DFT results

Bi2Sb2Ga2Te9 (C2/m)
functional: SOGGA
remark: doubtful: the average over energy may be far from the value at the Fermi level itself, and can even change the other way
near-Fermi-level density of states (DOS, window half-width ≈ 0.4 eV): 0.322 states/eV per atom

beta-cobalt pyroarsenate
functional: GGA-PBEsol
remark: doubtful: it relaxed to a cell whose proportions differ from the given one's by over 8%
total magnetic moment per atom: 0.55 μB/atom

tetragonal CuSrSi<sub>3</sub> (#107), neutral point defect V<sub>Sr</sub>, 25 atoms per supercell, pure elements as reference
functional: MACE-MPA-0 (machine-learned potential)
formation enthalpy: 2.62 eV

monoclinic TaZrC<sub>2</sub> (#12)
functional: GGA-PBEsol
near-Fermi-level density of states (DOS, window half-width ≈ 0.4 eV): 0.272 states/eV per atom

rhombohedral Co<sub>7</sub>Ir (11-20) (#166), 5.1 Å thick
functional: r²SCAN
remark: doubtful: the cells may be in different spin or electronic states, so their differences needn't come from the stated change
E<sub>surf</sub>: 2.54 J/m^2

rhombohedral NiSc<sub>7</sub>Cl<sub>12</sub> (#148), point defect Zr<sub>Sc</sub> (next to 6 Cl), 1-in-14 replacement
functional: r2SCAN+rVV10
remark: doubtful: it includes the strain energy of another functional's geometry
substitution energy E<sub>sub</sub>: 1.80 eV

Zn8S5Se2Te (P3m1), neutral Te-on-Zn antisite (site 5 of 8), 48-atom cell
functional: r²SCAN
average outward displacement of the defect's nearest neighbors: 0.321 angstrom
max. displacement of host atoms: 0.370 angstrom

B8 barium oxide (11-20), 15.0 Å thick
functional: HSEsol
CBM depth below vacuum: 0.63 eV
lab value: BaO (Fm-3m): electron affinity 1 eV (single crystal, approximate value, optical)

tetragonal PdMgSrSi<sub>2</sub> (#119)
functional: DFT-LDA
near-Fermi-level density of states (DOS, window half-width ≈ 0.4 eV): 0.355 states/eV per atom

Sn2Pt3S3Se7 (P3m1), neutral Pt interstitial, 45-atom cell
functional: DFT-LDA
remark: doubtful: the cells may differ in a second way, such as a distortion that only some of them made, so their differences needn't come from the stated change
near-Fermi-level density of states (DOS, window half-width ≈ 0.4 eV): 0.221 states/eV per atom

WRh3 (Pm-3m)
functional: GGA-PBEsol
volume per atom: 13.9 Å^3/atom
lab value: WRh3 (P63/mmc): volume 14.00 Å³/atom (diffraction)

tetragonal GaRuSr<sub>2</sub>N (#123)
functional: rev-vdW-DF2
near-Fermi-level density of states (DOS, window half-width ≈ 0.4 eV): 0.500 states/eV per atom

orthorhombic Al<sub>2</sub>Ga<sub>3</sub>In<sub>2</sub>Sb<sub>7</sub> (#44), neutral point defect V<sub>Sb</sub> (site 3 of 7), 28 atoms per supercell, pure elements as reference
functional: PET-OMat-S (machine-learned potential)
formation enthalpy: 1.94 eV

hexagonal Ga<sub>6</sub>AuCu<sub>5</sub>Mn<sub>6</sub> (#189), far configuration
functional: HSEsol
remark: doubtful: it includes the strain energy of another functional's geometry
defect pairing energy (negative when pairing is favourable): 0.070 eV

hexagonal AuYbSb (#186)
functional: SCAN+rVV10
near-Fermi-level density of states (DOS, window half-width ≈ 0.2 eV): 0.064 states/eV per atom

orthorhombic Cu<sub>3</sub>Ni (001) (#59), 17.2 Å thick
functional: DFT-LDA
near-Fermi-level density of states (DOS, window half-width ≈ 0.2 eV): 0.448 states/eV per atom

Nb2MoCN2 (P3m1), neutral Mo vacancy, 24-atom cell
functional: r2SCAN+rVV10
near-Fermi-level density of states (DOS, window half-width ≈ 0.4 eV): 0.364 states/eV per atom

hexagonal RuY<sub>3</sub>Ba (10-10) (#194), 13.4 Å thick
functional: PET-OMAD-S (machine-learned potential)
E<sub>surf</sub>: 0.36 J/m^2

TiCoGe (Pnma), (100) surface, 12.3 Å film
functional: BEEF-vdW
work function: 3.23 eV

tetragonal NiYP<sub>2</sub> (#119)
functional: r²SCAN
near-Fermi-level density of states (DOS, window half-width ≈ 0.2 eV): 0.310 states/eV per atom
average v<sub>F</sub>: 6.214 10⁵ m/s

monoclinic Zn<sub>2</sub>Ca<sub>3</sub>Si<sub>4</sub> (110) (#12), 7.7 Å thick
functional: GGA-PBEsol
E<sub>surf</sub>: 1.07 J/m^2

rhombohedral In<sub>3</sub>Se<sub>4</sub> (#166), point defect Ca<sub>In</sub> (3-fold site), 1-in-12 replacement
functional: PET-OMat-S (machine-learned potential)
remark: doubtful: it includes the strain energy of another functional's geometry
substitution energy E<sub>sub</sub>: -2.37 eV

HfSn2S2Se4 (P3m1), Cl substituting for S (next to 3 Hf), 1 in 8
functional: HSE06+D3(BJ)
remark: doubtful
calculated largest energy gap near the Fermi level: 0.972 eV

hexagonal CuNi<sub>3</sub>Y<sub>2</sub> (#194), neutral point defect Cu<sub>Y</sub>, 36 atoms per supercell, pure elements as reference
functional: r²SCAN
formation enthalpy: 0.41 eV